First-principles data

compound	space group	system	functional	remark	result	expt.
Bi2SbTe3	P-3m1	-	PET-OMat-S (machine-learned potential)	-	elastic stiffness constant C44 34.70 GPa	-
Cu	Fm-3m	-	PBEsol	-	elastic stiffness constant C44 91.03 GPa; νH 0.342; aggregate compressional wave velocity VP 5.125 km/s; transverse sound velocity vt of the polycrystalline aggregate 2.514 km/s; Debye temperature (elastic) 372.9 K	C44 = 75.3 GPa, Poisson's ratio = 0.34 (fcc, 298 K), longitudinal speed of sound = 5.01 km/s (approximate), transverse speed of sound = 2320 m/s, or 2.32 km/s (A1 (fcc)), Debye temperature = 342 K (fcc, 0 K, calorimetric)
In2AlP3	I-4m2	constrained to the In2AlAs3 lattice	MACE-MPA-0 (machine-learned potential)	-	elastic stiffness constant C44 39.12 GPa; νH 0.224; aggregate compressional wave velocity VP 4.976 km/s; transverse sound velocity vt of the polycrystalline aggregate 2.967 km/s; Debye temperature (elastic) 324.3 K	-
rock-salt ZrN	-	-	PBE	-	elastic stiffness constant C44 119.4 GPa; νH 0.249; aggregate compressional wave velocity VP 7.918 km/s; transverse sound velocity vt of the polycrystalline aggregate 4.577 km/s; Debye temperature (elastic) 658.2 K	C44 = 138 GPa (rock salt), Poisson's ratio = 0.22 (sound velocity), Debye temperature = 515 K (B1, calorimetric, computed per mole of metal atoms, not per mole of all atoms, low-temperature specific heat)
LuFe6Ge3Si3	P-6m2	-	SevenNet-l3i5 (machine-learned potential)	-	elastic stiffness constant C44 58.67 GPa	-
Fe4CoO5	I4/mmm	-	MACE-MPA-0 (machine-learned potential)	-	elastic stiffness constant C44 69.47 GPa	-
Au4InAgSn6	P3m1	-	PET-OMat-S (machine-learned potential)	-	elastic stiffness constant C44 14.24 GPa; νH 0.417; aggregate compressional wave velocity VP 2.740 km/s; transverse sound velocity vt of the polycrystalline aggregate 1.035 km/s; Debye temperature (elastic) 119.8 K	-
Hg2SeTe	P-4m2	constrained to the Cd2SeTe lattice	PBE	doubtful	elastic stiffness constant C44 12.06 GPa; νH 0.392; aggregate compressional wave velocity VP 2.708 km/s; transverse sound velocity vt of the polycrystalline aggregate 1.143 km/s; Debye temperature (elastic) 119.5 K	-
MgCdZn2O4	P3m1	ordered, space group P3m1, 30% unlike pairs	SevenNet-0 (machine-learned potential)	-	elastic stiffness constant C44 26.94 GPa; Γ-point frequency of the computational cell's topmost phonon branch 566.1 cm⁻¹; E − E(P3m1 order, 40% unlike pairs) 2.492 meV/atom	-
As2Te2ClI	P3m1	-	PET-OMAD-S+D3(BJ) (machine-learned potential)	-	elastic stiffness constant C44 20.03 GPa; νH 0.285	-
Cu2CN2	I4/mmm	-	vdW-DF-cx	-	elastic stiffness constant C44 9.15 GPa	-
CrMo5N6	P-3m1	-	PET-OMat-S (machine-learned potential)	-	elastic stiffness constant C44 263.4 GPa	-
Cd2HgS2Te	P3m1	-	PBE	-	elastic stiffness constant C44 11.50 GPa; νH 0.360; aggregate compressional wave velocity VP 3.310 km/s; transverse sound velocity vt of the polycrystalline aggregate 1.547 km/s; Debye temperature (elastic) 167.4 K	-
GeHf5N8	R-3m	-	PET-MAD-S 1.6 (machine-learned potential)	-	elastic stiffness constant C44 70.18 GPa; νH 0.314; aggregate compressional wave velocity VP 5.847 km/s; transverse sound velocity vt of the polycrystalline aggregate 3.045 km/s; Debye temperature (elastic) 435.7 K	-
ScTi2BiO6	R3	-	SevenNet-0 (machine-learned potential)	doubtful: it relaxed to a cell whose proportions differ from the given one's by over 8%	elastic stiffness constant C44 46.02 GPa; νH 0.352; aggregate compressional wave velocity VP 5.696 km/s; transverse sound velocity vt of the polycrystalline aggregate 2.722 km/s; Debye temperature (elastic) 397.0 K	-
Zr3Nb3C2N4	P4mm	-	PET-MAD-S 1.6 (machine-learned potential)	-	elastic stiffness constant C44 89.65 GPa	-
BaSrIrO4	I4mm	-	MACE-MPA-0 (machine-learned potential)	-	elastic stiffness constant C44 41.66 GPa	-
SbB4As5	R3m	-	SevenNet-l3i5 (machine-learned potential)	-	elastic stiffness constant C44 16.82 GPa; νH 0.358; aggregate compressional wave velocity VP 4.811 km/s; transverse sound velocity vt of the polycrystalline aggregate 2.262 km/s; Debye temperature (elastic) 299.9 K	-
Ge2Si3C3Sn2	R3m	-	SevenNet-0 (machine-learned potential)	-	elastic stiffness constant C44 0.75 GPa	-
K	Im-3m	-	PBE	-	elastic stiffness constant C44 2.59 GPa; νH 0.357; aggregate compressional wave velocity VP 2.426 km/s; transverse sound velocity vt of the polycrystalline aggregate 1.145 km/s; Debye temperature (elastic) 91.74 K	C44 = 1.9 GPa (bcc, 298 K), Poisson's ratio = 0.35 (bcc, 298 K, annealed), longitudinal speed of sound = 2.47 km/s (293 K), transverse speed of sound = 1230 m/s (at 12 MHz), Debye temperature = 99 K (calorimetric, average over temperature range)
InGa2AlO6	R3	-	MACE-MPA-0+D3(BJ) (machine-learned potential)	-	elastic stiffness constant C44 80.30 GPa; νH 0.299; aggregate compressional wave velocity VP 7.142 km/s; transverse sound velocity vt of the polycrystalline aggregate 3.821 km/s; Debye temperature (elastic) 586.8 K	-
Ga3As2Sb	I-4m2	constrained to the Al3As2Sb lattice	LDA	-	elastic stiffness constant C44 49.54 GPa; νH 0.239; aggregate compressional wave velocity VP 4.596 km/s; transverse sound velocity vt of the polycrystalline aggregate 2.692 km/s; Debye temperature (elastic) 307.0 K	-
Zn2SeTe	R3m	-	Stillinger-Weber (force field)	-	elastic stiffness constant C44 28.31 GPa; νH 0.316; aggregate compressional wave velocity VP 4.722 km/s; transverse sound velocity vt of the polycrystalline aggregate 2.448 km/s; Debye temperature (elastic) 276.6 K	-
HgSnBi2	R3m	-	PET-MAD-S 1.6 (machine-learned potential)	-	elastic stiffness constant C44 5.69 GPa; νH 0.392; aggregate compressional wave velocity VP 2.478 km/s; transverse sound velocity vt of the polycrystalline aggregate 1.043 km/s; Debye temperature (elastic) 104.0 K	-
hexagonal-diamond Ge	P63/mmc	-	Tersoff (force field)	-	elastic stiffness constant C44 53.63 GPa	-
In4PSb3	P-4m2	constrained to the In4AsSb3 lattice	PET-MAD-S 1.6 (machine-learned potential)	-	elastic stiffness constant C44 29.84 GPa; νH 0.275; aggregate compressional wave velocity VP 3.699 km/s; transverse sound velocity vt of the polycrystalline aggregate 2.061 km/s; Debye temperature (elastic) 212.6 K	-
L10 PdFe	P4/mmm	-	EAM (force field)	-	elastic stiffness constant C44 85.22 GPa; νH 0.357; aggregate compressional wave velocity VP 4.971 km/s; transverse sound velocity vt of the polycrystalline aggregate 2.346 km/s; Debye temperature (elastic) 331.3 K	-
Co9Cu5	P3m1	-	PET-OMat-S (machine-learned potential)	-	elastic stiffness constant C44 55.45 GPa	-
Ir	-	-	LDA	-	elastic stiffness constant C44 293.6 GPa; νH 0.243; aggregate compressional wave velocity VP 5.673 km/s; transverse sound velocity vt of the polycrystalline aggregate 3.304 km/s; Debye temperature (elastic) 454.6 K	C44 = 256 GPa (single crystal, 300 K), Poisson's ratio = 0.26 (fcc, 293 K), longitudinal speed of sound = 5.38 km/s (298 K), transverse speed of sound = 3050 m/s (fcc), Debye temperature = 420 K (calorimetric, fit of specific heat)
Au2In2Bi	P3m1	-	PET-OMat-S (machine-learned potential)	-	elastic stiffness constant C44 4.42 GPa; νH 0.445; aggregate compressional wave velocity VP 2.251 km/s; transverse sound velocity vt of the polycrystalline aggregate 0.709 km/s; Debye temperature (elastic) 81.26 K	-
CaZnBiF	P4/nmm	-	PET-MAD-S 1.6 (machine-learned potential)	doubtful: the cell is unstable against strain in DFT	elastic stiffness constant C44 0.37 GPa; νH 0.427	-
Al2AsP	P3m1	-	PET-MAD-S 1.6 (machine-learned potential)	-	elastic stiffness constant C44 35.85 GPa; νH 0.253; calculated Vickers hardness (empirical relation) 6.636 GPa; aggregate compressional wave velocity VP 6.600 km/s; transverse sound velocity vt of the polycrystalline aggregate 3.794 km/s; Debye temperature (elastic) 449.5 K	-